compound	symmetry	system	method	remark	result	measured
FeTeSe	Pmn2_1	-	r2SCAN	-	average distance between Se and its 3 nearest neighbours 2.441 Å	-
MoSeS	P-3m1	V_{Mo} (q = 0) center (next to 6 Se), supercell size: 36 atoms	r2SCAN+D3(BJ)	doubtful: the moment doesn't fit the electron count, so bands are partly filled on this k-mesh	calculated energy gap between occupied and unoccupied states 0.000 eV	-
Ga2Al3P2As3	Imm2	(100) surface, film thickness 6.0 Å	PBE	-	surface formation energy 0.77 J m-2	-
InGaSSe	R3m	2D slab, 2 ML	r2SCAN+rVV10	doubtful	conduction band minimum below the vacuum level 4.42 eV	-
LiIO3	P3	V_{I} (q = 0) center, supercell size: 30 atoms	r2SCAN	-	M_tot per cell 1 μ_B; maximum atom-resolved spin moment 0.088 μ_B	-
orthorhombic GeS	Pnma	-	rev-vdW-DF2	-	mean atomic volume 20.8 Å³/atom	volume 20.54 Å³/atom (diffraction)
Pb2Sn2S3Se	P1	neutral Pb vacancy (next to 5 S and 1 Se), 32-atom cell	PBE	-	calculated energy gap between occupied and unoccupied states 0.000 eV	-
C54 TiGe2	Fddd	(100) surface, 5.1 Å film	PBE	-	⟨dNN⟩ 2.446 Å; geometric slab thickness excluding atomic radii 3.055 Å; minimum distance between any two atoms 2.370 Å	-
zinc-blende SiGe	F-43m	(110) surface, 4.0 Å film, hydrogen-capped	PET-OMat-S (machine-learned potential)	-	excess energy per unit surface area vs. the bulk and free H2 molecules 0.150 J m-2	-
wurtzite GaP	P63mc	(10-10) surface, 10.0 Å film	HSE06@PBE	-	calculated electronic band gap 2.13 eV	GaP (P63mc): band gap 2.19 eV (nanostructure, film, 10 K, photoluminescence excitation)
Se	P3121	S substituting for Se, 1 in 27	PBE+D3	doubtful: it includes the strain energy of another functional's geometry	ΔE_sub 0.08 eV	-
Cr2SbTe	P-6m2	(11-20) surface, film thickness 6.0 Å	r2SCAN	-	magnetic moment 1.76 μB per atom	-
Cs2SnPbCl6	P4/mmm	-	MACE-MPA-0 (machine-learned potential)	-	energy of mixing ΔE_mix (reference states: CsPbCl3 and CsSnCl3, both in space group Pm-3m) 2.143 meV per atom	-
CoNiGeSi	Pmm2	(110) surface, film thickness 8.9 Å	PBEsol	doubtful: the cells may differ in a second way, such as a distortion that only some of them made, so their differences needn't come from the stated change	E_vac − EF 4.85 eV	-
LaYO3	P-3m1	(11-20) surface, film thickness 3.8 Å	PBEsol	-	⟨dNN⟩ 2.162 Å; geometric slab thickness excluding atomic radii 2.091 Å; minimum distance between any two atoms 2.092 Å	-
ZrSiSe	P4/nmm	(100) surface, film thickness 9.0 Å	PBEsol	-	surface formation energy 1.76 J m-2	-
TiTaAl2	Pmmm	-	PBE	-	average DOS within approximately ±0.2 eV of the Fermi level 0.621 states/eV per atom; average vF 4.175 10⁵ m/s	-
α-LiFeO2-type LiInO2	-	Ti_{In} center, with 25% titanium	r2SCAN	doubtful: the moment doesn't fit the electron count, so bands are partly filled on this k-mesh	M_tot per cell 0.819 μ_B; maximum atom-resolved spin moment 0.663 μ_B	-
ZrTiSi2	Pmn2_1	(100) surface, film thickness 7.4 Å	PBE	-	average DOS within approximately ±0.2 eV of the Fermi level 0.608 states/eV per atom	-
MoN	P6_3/mmc	-	PET-OMAD-S (machine-learned potential)	-	formation energy -0.61 eV per atom	MoN (phase not stated): formation enthalpy -17 kcal/mol, or -0.369 eV/atom
Al4P3As	R3m	(11-20) surface, film thickness 3.9 Å	PBE	-	surface formation energy 0.66 J m-2	-
PtPdGeSi	P2_1/m	Bi_{Ge} center, 1 of 8 replaced	r2SCAN+rVV10	-	average DOS within approximately ±0.4 eV of the Fermi level 0.273 states/eV per atom	-
WMoTe4	P2_1/m	Sb_{W} center, 1 of 4 replaced	PBE	doubtful: it includes the strain energy of another functional's geometry	ΔE_sub 1.65 eV	-
CSi3	P3m1	As_{C} center (site 1 of 2), 1 of 8 replaced	SCAN	doubtful: it includes the strain energy of another functional's geometry	ΔE_sub 0.12 eV	-